Calculated properties

Formula  Symmetry  System  Theory  Remark  Result  observed
rhombohedral Ba-Ca-Pt-Ga compound BaCaPtGa  R3m, no. 160  -  DFT-PBEsol  -  volume per atom 32 A^3/atom  -
monoclinic In2AlP2As  Cm, no. 8  -  PET-OMat-S (machine-learned potential)  -  Debye characteristic temperature from elastic data 313.9 K  -
Si  C2/m  -  DFT-r2SCAN  without LO-TO splitting  ω_max(Γ) 543 cm-1  Si (diamond cubic, Fd-3m): highest zone-centre phonon = 520 cm⁻¹ (single crystal, micro-Raman)
orthorhombic Al2PSb  Pmc21, no. 26  ε_biax = -0.5% in the (001) plane  DFT-r2SCAN  -  volume per atom 24 A^3/atom  -
hexagonal Y-Ni-Au compound YNi3Au2  P6/mmm, no. 191  -  SevenNet-l3i5 (machine-learned potential)  without LO-TO splitting  ω_max(Γ) 243 cm-1  -
tetragonal Sr-Zn-Pt-Sn compound SrZnPt2Sn  I-4m2, no. 119  -  PET-MAD-S 1.6 (machine-learned potential)  -  lowest Γ-point phonon frequency excluding acoustic modes (imaginary reported as negative) 81.92 cm-1  -
hexagonal magnesium strontium bromide Mg2SrBr6  P-62m, no. 189  -  PBE0  -  calculated band gap E_g 4.0 eV  -
orthorhombic titanium gallium carbide Ti3GaC  Cmcm, no. 63  -  DFT-HSE06  -  bulk modulus K 164 GPa  -
tetragonal scandium gold antimonide ScAu2Sb  I4/mmm, no. 139  -  DFT-PBEsol  -  Debye characteristic temperature from elastic data 176.4 K  -
YRuIr  Imma  -1.5% biaxial strain in the (001) plane  PET-OMAD-S (machine-learned potential)  -  strain energy 5.816 meV atom⁻¹; ⟨σ_∥⟩ (tension positive) -3.639 GPa  -
Rh5Al3  Cmmm  -  MN12-SX  -  mean density of states in a window of roughly ±0.2 eV centred on E_F 0.274 states/eV per atom  -
trigonal In3AlP2Sb2  P3m1, no. 156  lattice parameters set to Ga3AlP2Sb2 values  DFT-HSE06  without LO-TO splitting  ω_max(Γ) 497 cm-1  -
tetragonal Zr-Ag-Ga compound ZrAgGa2  P4/mmm, no. 123  at 3 GPa  vdW-DF3-opt1  -  volume per atom 17 A^3/atom  -
tetragonal strontium cadmium oxide Sr2CdO3  I4/mmm, no. 139  at 4 GPa  DFT-HSE06  -  calculated smallest direct gap 3.447 eV  -
tetragonal LaRhAsF  P4/nmm, no. 129  -  r2SCAN+SOC  -  mean density of states in a window of roughly ±0.2 eV centred on E_F 0.423 states/eV per atom  -
V3Re2WP6  P-31m  -  SOGGA  -  formation energy -0.7 eV per atom  -
tetragonal rubidium potassium technetium oxide Rb2KTcO4  I-4, no. 82  -  DFT-r2SCAN  -  static ε_r 8  -
gamma-titanium aluminide  -  -  DFT-PBEsol  -  mean density of states in a window of roughly ±0.2 eV centred on E_F 0.924 states/eV per atom; average v_F 3.616 10⁵ m/s; isotropically averaged Drude plasma energy 4.914 eV; ω_p (basal plane) 5.083 eV; unscreened plasma frequency along c 4.559 eV; direction-averaged resistivity scaling figure of merit (ρ_0λ) 8.675 10⁻¹⁶ Ω m²  -
tetragonal K2Cs2SSe  P4mm, no. 99  -  DFT-PBEsol  without LO-TO splitting  ω_max(Γ) 196 cm-1  -
trigonal ZnGeTe2  P3m1, no. 156  -  vdW-DF3-opt1  -  harmonic mean of the directional hole effective masses 0.402 m_0  -
monoclinic InAl4As2Sb3  Cm, no. 8  -  CAM-B3LYP  -  calculated band gap E_g 4.3 eV  -
tetragonal cadmium germanium nitride  I-42d, no. 122  -  WC  -  lowest Γ-point phonon frequency excluding acoustic modes (imaginary reported as negative) 116.4 cm-1  -
trigonal Sr-Ca-Cd-Sn compound SrCaCd2Sn2  P3m1, no. 156  -  DFT-PBEsol  -  volume per atom 27 A^3/atom  -
BaPtTe6  P-1  -  SevenNet-l3i5 (machine-learned potential)  -  G_Hill 3.95 GPa; Young's modulus E in the Hill approximation 10.26 GPa; Poisson's ratio ν_H in the Hill approximation 0.299; longitudinal wave speed c_L in a polycrystal 1.627 km/s; isotropic aggregate V_S 0.871 km/s; Debye characteristic temperature from elastic data 82.14 K  -
tetragonal Ag2HgSiTe4  I-42m, no. 121  -  DFT-HSE06  -  ω_max(Γ) of the simulation cell 357.3 cm-1  -
tetragonal gallium aluminum nitride GaAlN2  P-4m2, no. 115  at 2.5 GPa  DFT-PBEsol  without LO-TO splitting  ω_max(Γ) 778 cm-1  -
trigonal Zr2Pt2Se7Te  P3m1, no. 156  -  r2SCAN+rVV10  -  calculated band gap E_g 0.0 eV  -
orthorhombic Ti-Mo-Ir compound Ti3MoIr2  Cmmm, no. 65  ε_biax = +0.5% in the (001) plane  MACE-MPA-0 (machine-learned potential)  without LO-TO splitting  ω_max(Γ) 240 cm-1  -
trigonal tungsten molybdenum nitride WMo3N4  P-3m1, no. 164  -  HSE12s  -  volume per atom 10 A^3/atom  -
tetragonal Au-Pd-Sn compound AuPdSn  P4/nmm, no. 129  -  DFT-PBEsol  -  ρ × λ parallel to the c axis 9.697 10⁻¹⁶ Ω m²  -
orthorhombic CdMgSeTe  I212121, no. 24  -  DFT-PBEsol  -  volume per atom 30 A^3/atom  -
triclinic InBrI2  P-1, no. 2  -  DFT (LDA)  -  volume per atom 39 A^3/atom  -